cubic V6AlSb (space group Pm-3, cubic), keeping the Nb6AlSb lattice by PBEsol => electronic density of states near the Fermi level (within about 0.2 eV) 1.567 states/eV per atom
hexagonal AuCoAs (space group P-62m, hexagonal), pressurized to 5 GPa by r2SCAN => electronic density of states near the Fermi level (within about 0.2 eV) 0.562 states/eV per atom, spin polarization P close to the Fermi level -26.31 %, maximum local spin moment 1.639 μB
hexagonal gallium(III) phosphide, pressurized to 2 GPa by PBEsol => V/N 20 Å^3/atom [expt.: GaP (F-43m) at ambient pressure: volume = 20.24 Å³/atom (diffraction)]
Zr2In3Al3 (space group P-4m2), +3% uniaxial strain along [001] by PBE => unit-cell parameter a 4.255 Å, unit-cell parameter c 8.895 Å, calculated density 6.268 g/cm3, average nearest-neighbour interatomic distance 3.009 Å, shortest bond length from Zr to its first coordination sphere 3.009 Å, maximum distance from Zr to its first-shell neighbors 3.134 Å
Mo2S3Se, sheet, +2% biaxial strain in its plane by PBEsol => electron effective mass 0.42 m_e
CdCl2 (space group Pbcn) by PBEsol+D3(BJ) (remark: doubtful: it includes the strain energy of another functional's geometry) => E − E(Pnnm) -1.43 meV per atom
monoclinic NaCrS2 (sodium chromium disulfide) (space group C2/m, monoclinic) by PBE => V/N 18 Å^3/atom [expt.: NaCrS2 (R-3m): volume = 17.67 Å³/atom (4 K, diffraction)]
hexagonal WMoS2Se2 (space group P-6m2, hexagonal) by PBE+D3(BJ) => harmonic mean of the directional hole effective masses 0.741 m_e